Simulation summary

compound & space group & system & theory & remark & result & measured \\
\hline
CdGeN2 & P3m1 & at 3 GPa & PBEsol & - & density of states within about 0.2 eV of the Fermi level 0.116 states/eV per atom & - \\
wurtzite LiBr & - & - & PBEsol & - & transverse speed of sound in a polycrystal 1.427 km/s; elastic Debye temperature 164.8 K & LiBr (NaCl type, Fm-3m): Debye temperature 267 K (298 K, diffraction, X-ray Debye-Waller factors); LiBr (rock salt, Fm-3m): transverse speed of sound 2.059 km/s (300 K, Hill average of single-crystal elastic constants, ultrasonic pulse) \\
trigonal Sn3SSe5 & No. 156 & - & HSE06@PBE & - & theoretical band gap 1.07 eV & Sn3SSe5 (alloy, P-3m1): optical gap 1.41 eV (300 K, piezoreflectance) \\
molybdenum oxide MoO3 & - & two-dimensional (2D) nanosheet, both in-plane lattice constants changed by -1% & PBEsol & - & energy relative to the unstrained cell 2.257 meV/atom; mean in-plane stress, positive in tension -1.835 N/m & - \\
FePtNi4 & P3m1 & -0.5% biaxial strain in the (0001) plane & PBEsol & - & net moment 0.88 μB per atom & - \\
rhombohedral mercury bismuth chloride Hg2BiCl & No. 160 & - & PBE & - & volume 38.2 Å³ per atom & - \\
hexagonal La2O3 & P-3m1 & -3% biaxial strain in the (11-20) plane & HSE06 & - & theoretical band gap 5.18 eV & unstrained La2O3 (P-3m1): band gap 6.0 eV (indirect, approximate) \\
BiSbSTe2 & - & sheet & HSE06@PBE & - & theoretical band gap 1.26 eV & - \\
tetragonal vanadium oxide VO & No. 139 & P = 4 GPa & RPBE & - & net moment 0.00 μB per atom & - \\
GeSb2Se2Te2 & - & two-dimensional (2D) nanosheet, -0.75% uniaxial strain along the shortest lattice vector & rVV10 & doubtful & ionization potential 5.95 eV & - \\
hexagonal ordered ZnS0.5Se0.5 & No. 186 & - & PET-OMat-S (machine-learned potential) & without LO-TO splitting & top optical phonon 316 cm⁻¹ & - \\
Ga3Al2Sb5 & R3m & - & PBEsol & doubtful: the gap is so narrow that the bands may be inverted & hole mass (harmonic mean over directions) 0.065 m_e & - \\
tetragonal Na2Mg2CS & No. 99 & - & AM05 & - & mean electron mass 0.18 electron masses & - \\
orthorhombic titanium oxide TiO2 & No. 62 & (010) plane strained biaxially by +4.5% & PBEsol & - & lattice constant a 6.180 Å; lattice constant b 3.589 Å; lattice constant c 9.435 Å; density 2.535 g/cm³; mean distance to the nearest neighbour 1.841 Å; shortest distance from O to its first shell of neighbours 1.805 Å & unstrained TiO2 (rutile, P42/mnm): density 4.17 g/cm³ \\
LaMnFeGe2 & I-4m2 & +4.5% uniaxial strain along [110], other dimensions held & PBE & - & mean distance to the nearest neighbour 2.614 Å; shortest distance from Ge to its first shell of neighbours 2.460 Å; longest distance from Ge to its first shell of neighbours 2.460 Å & - \\
iron cobalt telluride FeCoTe2 & - & two-dimensional (2D) nanosheet, both in-plane lattice constants changed by +2.25% & r2SCAN & doubtful & work function 4.08 eV & - \\
BaAl4 & I4/mmm & - & PBEsol & - & density of states within about 0.2 eV of the Fermi level 0.268 states/eV per atom; melting point 1264 K & melting point 1097 °C \\
MgCdTi2O6 & R3 & +2.4% uniaxial strain along [1-100] & PBE0 & - & theoretical smallest direct gap 5.587 eV & - \\
rhombohedral BiSbSe2Te & No. 160 & - & SevenNet-0+D3(BJ) (machine-learned potential) & - & volume 28.9 Å³ per atom & - \\
orthorhombic PbSi3C2Ge2 & No. 38 & - & PBEsol & - & density 5.630 g/cm³; mean distance to the nearest neighbour 2.087 Å; lattice constant a 3.815 Å; lattice constant b 6.448 Å; lattice constant c 11.05 Å; mean distance from the Pb site to its 2 nearest neighbours 2.298 Å & - \\
Mg2SnGeO6 & R3 & - & HSE06@PBE & - & theoretical smallest direct gap 4.309 eV & - \\
tetragonal hafnium cobalt nickel silicide HfCoNiSi2 & No. 119 & applied [001]–[110] shear of +2.4% & PBEsol & - & net moment 0.08 μB per atom & - \\
hexagonal ordered Ta0.5Nb0.5N & No. 174 & - & PET-OMAD-S (machine-learned potential) & - & shear modulus (Hill average) 166.2 GPa; Young's modulus (Hill average) 416.2 GPa; elastic constant C11 463.8 GPa; elastic constant C12 205.4 GPa; elastic constant C13 148.7 GPa; elastic constant C33 590.7 GPa & - \\
rhombohedral ordered ScTa0.5Nb0.5Se3 & No. 146 & (0001) plane strained biaxially by +3% & PBE & - & density of states within about 0.2 eV of the Fermi level 0.580 states/eV per atom; energy relative to the unstrained cell 11.88 meV/atom; mean in-plane stress, positive in tension 2.690 GPa & - \\
1T-HfS2 & No. 164 & (0001) plane strained biaxially by +1.6% & PBE+D3(BJ) & - & theoretical band gap 0.95 eV & unstrained HfS2 (1T layered, P-3m1): band gap 2.0 eV \\
RuWCN & Pmm2 & on the lattice of TaWCN & PBEsol & - & density of states within about 0.2 eV of the Fermi level 0.837 states/eV per atom; mean Fermi velocity 2.908 10⁵ m/s & - \\
tetragonal indium aluminum oxide InAlO3 & No. 140 & - & PBE & - & mean electron mass 0.22 electron masses & - \\
C11b TaNi2 & - & (100) plane strained biaxially by +1.5% & PBE+SOC & - & density of states within about 0.2 eV of the Fermi level 0.501 states/eV per atom; mean Fermi velocity 3.722 10⁵ m/s & - \\
rhombohedral Al2NP & No. 160 & (11-20) plane strained biaxially by +2% & PET-OMat-S+D3(BJ) (machine-learned potential) & - & energy relative to the unstrained cell 9.850 meV/atom; mean in-plane stress, positive in tension 5.061 GPa & - \\
tetragonal lanthanum iridium germanide LaIrGe & No. 109 & ε_[001] = -1.6%, uniaxial & r2SCAN & - & volume 22.7 Å³ per atom & - \\
tetragonal lithium mercury tin antimonide LiHgSnSb2 & No. 115 & - & WC & - & energy of formation -0.10 eV per atom & - \\
orthorhombic cobalt phosphide CoP4 & No. 71 & - & PBE+D3(BJ) & - & volume 14.0 Å³ per atom & - \\